{"compound": "niobium molybdenum silicide Nb2MoSi6", "space_group": "C222, #21", "system": "under biaxial strain of -1.5% in the (001) plane", "method": "r²SCAN", "lattice constant a [Å]": 4.645, "lattice constant b [Å]": 8.130, "lattice constant c [Å]": 6.580, "density [g/cm³]": 6.018, "mean distance to the nearest neighbour [Å]": 2.554, "shortest distance from Nb to its first shell of neighbours [Å]": 2.591}
{"compound": "lanthanum vanadium silicide LaVSi3", "space_group": "P63/mmc, #194", "method": "GGA-PBE", "lattice constant a [Å]": 6.095, "lattice constant c [Å]": 5.592}
{"compound": "Ge2HfO8Zr", "space_group": "I-4, #82", "system": "under biaxial strain of -3% in the (001) plane", "method": "r²SCAN", "lattice constant a [Å]": 4.717, "lattice constant c [Å]": 10.83, "density [g/cm³]": 7.484, "mean distance to the nearest neighbour [Å]": 1.808, "shortest distance from Ge to its first shell of neighbours [Å]": 1.753, "longest distance from Ge to its first shell of neighbours [Å]": 1.753}
{"compound": "hafnium tantalum carbide HfTaC2", "space_group": "R-3m, #166", "experiment": "Ta0.5Hf0.5C (alloy, rock salt, Fm-3m): density = 13.6 g/cm³ (X-ray diffraction)", "method": "GGA-PBE", "lattice constant a [Å]": 3.223, "lattice constant c [Å]": 31.58, "density [g/cm³]": 13.45, "mean distance to the nearest neighbour [Å]": 2.269, "shortest distance from Hf to its first shell of neighbours [Å]": 2.295, "longest distance from Hf to its first shell of neighbours [Å]": 2.316}
{"compound": "manganese silicide Mn5Si3", "space_group": "P63/mcm, #193", "system": "under biaxial strain of -3% in the (0001) plane", "experiment": "unstrained Mn5Si3 (Mn5Si3 type, P63/mcm): a = 6.91, c = 4.814 Å; unstrained Mn5Si3 (P63/mcm): density = 6.02 g/cm³ (X-ray)", "method": "GGA-PBEsol", "lattice constant a [Å]": 6.463, "lattice constant c [Å]": 4.638, "density [g/cm³]": 7.106, "mean distance to the nearest neighbour [Å]": 2.248, "shortest distance from Si to its first shell of neighbours [Å]": 2.232, "longest distance from Si to its first shell of neighbours [Å]": 2.677}
{"compound": "CrCoBr4", "space_group": "Cmmm", "system": "at 4 GPa", "method": "GGA-PBEsol", "lattice constant a [Å]": 8.127, "lattice constant b [Å]": 8.306, "lattice constant c [Å]": 3.727, "density [g/cm³]": 5.684, "mean distance to the nearest neighbour [Å]": 2.464, "shortest distance from Co to its first shell of neighbours [Å]": 2.462}
{"compound": "zirconium platinum silicide ZrPtSi", "space_group": "Pnma, #62", "experiment": "a = 6.597, b = 3.902, c = 7.539 Å (quoted from experiment, on the paper's own axes)", "method": "GGA-PBE", "lattice constant a [Å]": 6.652, "lattice constant b [Å]": 3.924, "lattice constant c [Å]": 7.609, "density [g/cm³]": 10.51, "mean distance to the nearest neighbour [Å]": 2.588, "shortest distance from Zr to its first shell of neighbours [Å]": 2.774}
{"compound": "ordered Sn0.125Ge0.125Si0.75", "space_group": "R3m, #160", "system": "under biaxial strain of +1.2% in the (0001) plane", "method": "GGA-PBE", "lattice constant a [Å]": 8.084, "lattice constant c [Å]": 9.705, "density [g/cm³]": 3.264, "mean distance to the nearest neighbour [Å]": 2.428, "shortest distance from Ge to its first shell of neighbours [Å]": 2.459, "longest distance from Ge to its first shell of neighbours [Å]": 2.591}
{"compound": "intermetallic Fe5Ni", "space_group": "P-3m1, #164", "method": "GGA-PBE", "lattice constant a [Å]": 2.530, "lattice constant c [Å]": 12.73, "density [g/cm³]": 7.953, "mean distance to the nearest neighbour [Å]": 2.525}
{"compound": "copper cobalt gallium oxide CuCo2GaO4", "space_group": "C2/m, #12", "method": "LDA", "lattice constant a [Å]": 11.72, "lattice constant b [Å]": 2.773, "lattice constant c [Å]": 4.820, "density [g/cm³]": 6.737, "mean distance to the nearest neighbour [Å]": 1.883, "β of the conventional cell [°]": 97.43}
{"compound": "yttrium scandium nitride YSc2N3", "space_group": "Immm, #71", "method": "GGA-PBEsol", "lattice constant a [Å]": 3.247, "lattice constant b [Å]": 4.625, "lattice constant c [Å]": 9.766, "density [g/cm³]": 5.001, "mean distance to the nearest neighbour [Å]": 2.253, "shortest distance from Sc to its first shell of neighbours [Å]": 2.224}
{"compound": "SSe3SnZr", "space_group": "P3m1, #156", "system": "under biaxial strain of -2.4% in the (0001) plane", "method": "r2SCAN+D3(BJ)", "lattice constant a [Å]": 3.685, "lattice constant c [Å]": 12.42, "density [g/cm³]": 5.445, "mean distance to the nearest neighbour [Å]": 2.634, "shortest distance from Se to its first shell of neighbours [Å]": 2.673, "longest distance from Se to its first shell of neighbours [Å]": 2.684}